Calculated properties

1. cubic perovskite CsGeI$_{3}$: DFT-HSE06 theoretical smallest direct gap 0.566 eV; vs experiment: CsGeI3 (R3m): band gap = 1.51 eV (20 K, band-edge photoluminescence peak)
2. Hf3W3Sb2 (R32): PET-MAD-S 1.6 (machine-learned potential) bulk modulus 172 GPa
3. NbBiBr (P3m1): rev-vdW-DF2 volume 25.7 Å³/atom
4. ordered W$_{0.5}$Mo$_{0.5}$Al$_{5}$ (P312, no. 149), [1$\bar{1}$00] axis strained uniaxially by -1%: DFT-PBE volume 15.4 Å³/atom
5. Pb2Si6C7Ge (P3m1), -2.4% biaxial strain in the (0001) plane: DFT (LDA) volume 12.6 Å³/atom
6. Cu$_{2}$GaInO$_{4}$ (P$\bar{3}$m1, no. 164): DFT-PBEsol energy of formation -1.25 eV/atom
7. In2O3 (Pnma): SevenNet-0 (machine-learned potential) volume 12.9 Å³/atom; vs experiment: In2O3 (R-3c): volume = 12.61 Å³/atom (diffraction)
8. wurtzite Si$_{0.5}$Ge$_{0.5}$ (P6$_{3}$mc, no. 186): WC (remark: doubtful: it includes the strain energy of another functional's geometry) energy relative to the Cm structure 2.77 meV/atom
9. La$_{4}$TiCAs$_{4}$ (P$\bar{6}$m2, no. 187), P = 2 GPa: DFT-PBEsol (remark: doubtful) density of states within about 0.2 eV of the Fermi level 0.331 states/eV per atom
10. HfZr3Se8 (P-3m1), +0.8% biaxial strain in the (0001) plane: PBE+D3(BJ) (remark: without LO-TO splitting) top optical phonon 251 cm-1
11. ScTaO$_{4}$ (Cmc2$_{1}$, no. 36), +1.6% biaxial strain parallel to (100): SevenNet-l3i5 (machine-learned potential) energy relative to the unstrained cell 4.209 meV/atom, mean in-plane stress, positive in tension 3.109 GPa
12. CoTiAl (F$\bar{4}$3m, no. 216): DFT-r2SCAN density 4.506 g/cm³, mean distance to the nearest neighbour 2.520 Å, lattice constant a 5.821 Å, mean distance from the Ti site to its 8 nearest neighbours 2.520 Å
13. LaAl$_{2}$B (P6$_{2}$22, no. 180), [11$\bar{2}$0] axis strained uniaxially by +2%: r2SCAN+rVV10 density of states within about 0.4 eV of the Fermi level 0.445 states/eV per atom
14. hexagonal LaCl3 (P63/m): DFT-PBEsol energy of formation -2.50 eV/atom; vs experiment: formation enthalpy = -1072.2 kJ/mol (298 K)
15. K$_{2}$Zn$_{3}$P$_{2}$Br$_{2}$ (Ima2, no. 46): PBE0@PBE theoretical smallest direct gap 3.793 eV
16. MgCdCr$_{3}$O$_{8}$ (P6$_{3}$mc, no. 186): DFT-r2SCAN net moment 0.46 μB/atom